{"compound": "tetragonal Cu3AsS4", "method": "HSE06 hybrid DFT", "calculated direct band gap [eV]": 0.85, "calculated E_gap with SO coupling [eV]": 0.70, "observed": "band gap = 1.2 eV"}
{"compound": "Ag2PtZrO5", "space_group": "Pnma", "method": "r2SCAN meta-GGA", "calculated direct band gap [eV]": 2.12}
{"compound": "orthorhombic MoF6", "method": "r2SCAN+U+rVV10", "calculated direct band gap [eV]": 4.56}
{"compound": "CuSr4O5", "space_group": "Cmcm, #63", "method": "HSE06 hybrid DFT", "calculated direct band gap [eV]": 3.65, "density ρ [g/cm³]": 5.10}